{"formula": "Hf3SnO8", "sg": "I212121, orthorhombic", "xc": "GGA-PBEsol", "volume [Å³ per atom]": 13.8}
{"formula": "ZnRuPBi", "sg": "R3m, rhombohedral", "xc": "SevenNet-0 (machine-learned potential)", "volume [Å³ per atom]": 22.0}
{"formula": "ordered NbS1.75Se0.25", "sg": "Cm, monoclinic", "xc": "PBE+D3(BJ)", "volume [Å³ per atom]": 19.1}
{"formula": "WCo3PtNi3", "sg": "P-4m2, tetragonal", "case": "uniaxial strain ε = +1% along [110]", "xc": "CHGNet 0.3.0 (machine-learned potential)", "volume [Å³ per atom]": 11.9}
{"formula": "HfZr2GeO8", "sg": "C222, orthorhombic", "xc": "GGA-PBEsol", "volume [Å³ per atom]": 13.2}
{"formula": "Cu2Se", "sg": "Pn-3m, cubic", "expt.": "Cu2Se (F-43m): volume = 16.60 Å³/atom (diffraction)", "xc": "PET-OMAD-S (machine-learned potential)", "volume [Å³ per atom]": 22.6}
{"formula": "AgRu3", "sg": "Pm-3m, cubic", "xc": "r2SCAN meta-GGA", "remark": "doubtful", "volume [Å³ per atom]": 14.7}
{"formula": "Zn2NCl", "sg": "P3m1, trigonal", "xc": "vdW-DF-cx", "volume [Å³ per atom]": 16.5}